{"compound": "InGa₂B₂P₅", "space_group": "R3m, #160", "method": "HSE12s", "calculated minimum direct energy gap [eV]": 0.844, "directionally averaged hole effective mass (harmonic mean) [m_e]": 0.337}
{"compound": "dihafnium silicide", "space_group": "I4/mcm, #140", "system": "under biaxial strain of +2.4% in the (001) plane", "method": "DFT-r2SCAN", "strain energy [meV/atom]": 20.54, "mean in-plane normal stress in the tension-positive convention [GPa]": 7.153}
{"compound": "Mn2CoAl", "space_group": "F-43m", "system": "+1% uniaxial strain along [001]", "method": "DFT-r2SCAN", "magnetic moment [μB/atom]": 2.0, "measured": "unstrained Mn2CoAl (F-43m): saturation moment per atom = 0.5 μB (polycrystal, 5 K, SQUID magnetometry)"}
{"compound": "CuIn2PSe2", "space_group": "I-4m2", "method": "DFT-r2SCAN", "lattice parameter along the a axis [Å]": 4.150, "c [Å]": 17.41, "volumetric mass density [g/cm³]": 5.341, "mean nearest-neighbor separation [Å]": 2.489, "shortest bond length from P to its first coordination sphere [Å]": 2.549, "distance from P to its farthest first-shell neighbor [Å]": 2.549}
{"compound": "bixbyite-type aluminium oxide", "method": "DFT-HSE06", "calculated energy band gap [eV]": 7.3, "measured": "Al2O3 (phase not stated): band gap = 8.8 eV"}
{"compound": "Mg₄NbO₅", "space_group": "I4/m, #87", "method": "DFT-PBEsol", "density of electronic states g(E) within roughly 0.2 eV on either side of the Fermi level [states/eV per atom]": 0.522, "shear modulus (VRH average) [GPa]": 89.01, "Young's modulus (Voigt–Reuss–Hill average) [GPa]": 225.9, "elastic constant C11 [GPa]": 271.8, "elastic constant C12 [GPa]": 97.11, "elastic constant C13 [GPa]": 94.74}
{"compound": "TiTe2", "space_group": "P63mc", "system": "+4.5% biaxial strain in the (0001) plane", "method": "HSE06+D3(BJ)", "calculated energy band gap [eV]": 0.0, "measured": "unstrained TiTe2 (P-3m1): band gap = 0 eV (metallic, no gap)"}
{"compound": "InGa₂PBi₂", "space_group": "I4̄m2, #119", "method": "PET-OMat-S (machine-learned potential)", "elastic constant C44 [GPa]": 22.95, "Hill-averaged Poisson ratio": 0.316, "longitudinal wave speed cL in a polycrystal [km s⁻¹]": 3.118, "vt (polycrystal) [km s⁻¹]": 1.619, "θD^el [K]": 171.8}